According to LDA, Zr_Ti in TiPo (P63/mmc) (site fraction 1/18) has an electronic DOS in a window of about ±0.4 eV centered on the Fermi energy of 0.918 states/eV per atom. At the r²SCAN+SOC level, a neutral S-on-Se antisite in Sc4SeS3 (Cmmm) (32-atom cell, from the pure elements) (remark: doubtful: it includes the strain energy of another functional's geometry) shows an energy of formation of -0.5 eV. According to optB88-vdW, NbPb2 (Fddd) has an electronic DOS in a window of about ±0.4 eV centered on the Fermi energy of 0.593 states/eV per atom. According to PBEsol+DMFT, Sb_Al in Ti4AlN3 MAX phase (with 16.7% antimony) has a long-time d-shell moment in the paramagnet (maximum over sites) of 0.087 Bohr magnetons and a maximum instantaneous local moment of a d shell of 1.556 Bohr magnetons. At the r²SCAN+rVV10 level, V_N^{0} in K2NiPbN6O12 (Fm-3) (44-atom supercell, elemental reference states) shows an energy of formation of 1.4 eV. At the r²SCAN level, In_Nb in fergusonite lanthanum niobate (site fraction 1/4) shows a theoretical widest band gap in the vicinity of the Fermi level of 3.497 eV and a theoretical ε(lowest unoccupied) − ε(highest occupied) of 0.579 eV. As measured, undoped LaNbO4 (monoclinic fergusonite, C2/c) has a band gap of 4.35 eV (powder, UV-vis diffuse reflectance). At the r²SCAN level, magnesium gallium selenide (MgGa2Se4) (P-42m) shows an E_form of -0.9 eV per atom. At the r²SCANh level, N substituting for O (site 1 of 2) in CsK2YbP2O8 (P-3m1) (1 in 16) (remark: 4f levels left out; 4f moments left out) shows a theoretical widest band gap in the vicinity of the Fermi level of 3.980 eV, a theoretical ε(lowest unoccupied) − ε(highest occupied) of 1.056 eV, a net spin magnetisation per cell of 1 Bohr magnetons and a maximum atom-resolved spin moment of 0.574 Bohr magnetons. At the r²SCAN level, a (110) slab of HfTiMoPd (P4mm) (thickness t = 4.6 Å) shows an electronic DOS in a window of about ±0.2 eV centered on the Fermi energy of 1.055 states/eV per atom. According to r²SCAN, a (10-10) slab of Au2Zn3 (P-3m1) (thickness t = 11.1 Å) has an electronic DOS in a window of about ±0.2 eV centered on the Fermi energy of 0.287 states/eV per atom. At the LDA level, MgSc2InN (P4/mmm) shows an electronic DOS in a window of about ±0.4 eV centered on the Fermi energy of 0.290 states/eV per atom. At the r²SCAN level, a neutral Al vacancy (next to 4 As) in Al6As5Sb (C222) (24-atom cell) shows a theoretical widest band gap in the vicinity of the Fermi level of 1.215 eV and a theoretical ε(lowest unoccupied) − ε(highest occupied) of 0.000 eV. At the HSEsol level, a (101) slab of BaSr2Sc2O6 (I4/mmm) (thickness t = 12.0 Å) shows a theoretical Eg of 3.9 eV. According to MACE-MPA-0 (machine-learned potential), RuRhTe4 (P21/c) (remark: without LO-TO splitting) has a highest Γ-point phonon frequency of 218 cm⁻¹. At the TASK level, Si_As (next to 3 Al and 1 B) in AlB2As3 (P3m1) (site fraction 1/27) (remark: doubtful) shows a net spin magnetisation per cell of 0.346 Bohr magnetons and a maximum atom-resolved spin moment of 0.043 Bohr magnetons. According to HSE, ordered Ba0.75Sr0.25Se0.75Te0.25 (Immm) has a ρ of 4.860 g/cm³, an avg. NN distance rNN of 3.247 Å, an a-axis lattice constant of 6.629 Å, a cell parameter along the b axis of 6.690 Å, a c-axis lattice parameter of 13.31 Å and an average bond length from Ba to its 6 closest atoms of 3.342 Å.